Simulation summary

[PBEsol] Pb₅SSe₂Te₂ [#160]: lowest zone-center optical phonon frequency (negative if imaginary) = 31.90 cm-1
[r2SCAN] MgSc₂Cu [#123]: cell volume per atom = 20.3 Å3/atom
[HSE06] NaAgPtCl₆ [#149]: formation energy = -0.88 eV per atom
[HISS] AgBC₄N₄ [#215], -1% [001] uniaxial strain: calculated bandgap energy = 6.69 eV
[LDA] Ba₂CaRuSe₆ [#87] (remark: doubtful: it includes the strain energy of another functional's geometry): formation energy = -1.14 eV per atom
[PET-OMAD-S (machine-learned potential)] CsLiS [#129]: C44 = 16.10 GPa, Voigt-Reuss-Hill Poisson ratio ν_VRH = 0.207, vL (polycrystal) = 3.353 km/s, speed of sound (shear waves, polycrystal) = 2.039 km/s, Debye temperature (elastic) = 229.5 K
[HISS] Mg₄IrRhGe₂ [#187]: DOS near EF (about ±0.2 eV) = 0.226 states/eV per atom
[GW (G₀W₀@HSE06)] AgBO₂ [#12]: calculated bandgap energy = 4.23 eV
[PBEsol] LiScC [#216]: electron effective mass = 0.71 m0
[Stillinger-Weber (force field)] Zn3S2Te [R3m]: lowest zone-center optical phonon frequency (negative if imaginary) = 68.46 cm-1
[PET-OMAD-S (machine-learned potential)] Rb₂HgGeSe₄ [#121]: lowest zone-center optical phonon frequency (negative if imaginary) = 36.44 cm-1
[r2SCAN] Ag₂InBS₄ [#82], +1% isotropic strain within the (001) plane: lattice strain perpendicular to the (001) planes = -1.475 %
[r2SCAN] Sr₄ZnCdBi₄ [#8]: calculated lowest direct band-gap energy E_dir = 0.344 eV
[r²SCAN+SOC] BaSiF₆ [#166]: cell volume per atom = 13.1 Å3/atom; vs experiment: volume 13.08 Å³/atom (diffraction)
[PBEsol] LiAg₃I₄ [#121], +1% isotropic strain within the (001) plane (remark: without LO-TO splitting): maximum zone-center phonon frequency (no LO-TO splitting) = 274 cm-1
[r²SCAN+SOC] Sr₂Ag [#140]: DOS near EF (about ±0.2 eV) = 0.805 states/eV per atom